{"compound": "ZrSn3S8", "space_group": "C2/m", "system": "+1% uniaxial strain along [010]", "method": "PBE0@PBE", "calculated smallest direct gap [eV]": 2.113}
{"compound": "ordered Sn₀.₁₂₅Si₀.₈₇₅", "space_group": "#6", "method": "hybrid DFT (HSE06)", "calculated smallest direct gap [eV]": 0.623}
{"compound": "cubic LaAlO3", "space_group": "Pm-3m", "system": "-1.5% uniaxial strain along [111]", "method": "hybrid DFT (HSE06)", "calculated smallest direct gap [eV]": 4.957, "observed": "unstrained LaAlO3 (R-3c): band gap 5.6 eV (single crystal, optical measurement)"}
{"compound": "vacancy-ordered double perovskite rubidium hexabromostannate", "space_group": "#225", "method": "HSE06@PBE", "calculated smallest direct gap [eV]": 2.210}
{"compound": "ordered CdS₀.₅Se₀.₅", "space_group": "#156", "system": "-3% biaxial strain in the (0001) plane", "method": "LAK", "calculated smallest direct gap [eV]": 1.518}
{"compound": "Cs₂ZnSnI₆", "space_group": "#83", "method": "DFT-PBEsol", "calculated smallest direct gap [eV]": 1.291}
{"compound": "ordered Mg₀.₅Zn₀.₅O", "space_group": "#156", "method": "DFT-PBEsol", "calculated smallest direct gap [eV]": 1.375, "observed": "Mg0.5Zn0.5O (alloy, P63mc): band gap 4.5 eV (film)"}
{"compound": "ordered InTe₀.₅Se₀.₂₅S₀.₂₅", "space_group": "#156", "method": "r²SCAN+D4", "calculated smallest direct gap [eV]": 0.519}